| crystal | space group | case | theory | remark | result | experiment |
|---|---|---|---|---|---|---|
| BaRuP | P4/nmm | (100) surface, 6.0 Å film | GGA-PBEsol | - | theoretical band gap 0.00 eV | - |
| Ag2Cu5 | R-3m | - | vdW-DF-cx | - | density of states within about 0.2 eV of the Fermi level 0.280 states/eV per atom | - |
| Ga2AsBi | I-42d | (110) surface, 10.6 Å film | r²SCAN | - | ionization potential 4.62 eV | - |
| WIr3 | Pm-3m | Ta substituting for W, 1 in 8 | vdW-DF3-opt2 | - | density of states within about 0.4 eV of the Fermi level 0.721 states/eV per atom | - |
| Nb2AuC | R-3m | Cd substituting for Au, 1 in 7 | GGA-PBEsol | - | density of states within about 0.4 eV of the Fermi level 0.518 states/eV per atom | - |
| Ba3Y4O9 | R3, no. 146 | point defect La(Ba) (site 3 of 3), 11.1% La doping | HSE06 | - | theoretical widest gap near the Fermi level 3.838 eV; theoretical gap between filled and empty levels 0.870 eV; net spin moment of the cell 1 μB; largest spin moment on one atom 0.066 μB | undoped Ba3Y4O9 (R3): band gap = 5.59 eV (powder, diffuse reflectance) |
| Hf2PdAl3 | P63/mmc, no. 194 | point defect Si(Al), site fraction 1/18 | r²SCAN | - | substitution energy -0.09 eV | - |
| SrPd2In | R-3m, no. 166 | (11-20) surface, d_slab = 11.5 Å | SevenNet-0 (machine-learned potential) | - | surface energy 0.72 J/m² | - |
| MnFe6Pt2Ni | P4mm, no. 99 | point defect Cr(Fe) (next to 8 Fe and 4 Ni), 16.7% Cr doping | GGA-PBEsol | doubtful | density of states within about 0.4 eV of the Fermi level 1.141 states/eV per atom; spin polarisation near the Fermi level -10.25 %; net spin moment of the cell 8.964 μB; largest spin moment on one atom 2.742 μB | - |
| V2FePt3 | Cmmm | - | GGA-PBEsol | not the ground state | density of states within about 0.2 eV of the Fermi level 1.121 states/eV per atom; spin polarisation near the Fermi level 14.72 %; shear modulus (Hill average) 139.4 GPa; Young's modulus (Hill average) 350.6 GPa; largest spin moment on one atom 2.165 μB; Poisson's ratio (Hill average) 0.257 | - |
| La5SnTe4 | I4/m, no. 87 | - | r²SCAN | - | density of states within about 0.2 eV of the Fermi level 0.563 states/eV per atom | - |
| V4CrMn | P4/mmm, no. 123 | - | HSE06 | - | density of states within about 0.2 eV of the Fermi level 0.579 states/eV per atom | - |
| BaZn2 | Imma | - | GGA-PBEsol | - | volume 24.4 Å³ per atom | - |
| ZrIr4Sn6 | I-42m, no. 121 | (001) surface, d_slab = 4.8 Å | r²SCAN | - | mean distance to the nearest neighbour 2.665 Å; distance between the film's outermost nuclei 4.117 Å; shortest distance between two atoms 2.588 Å | - |
| PdAg4Zn5 | P4/mmm, no. 123 | (101) surface, d_slab = 9.1 Å | HSE06 | - | work function 3.97 eV | - |
| UO2F2 | R-3m, no. 166 | 2D form, 4 ML | rVV10+SOC | - | hole mass (harmonic mean over directions) 4.716 m_e | - |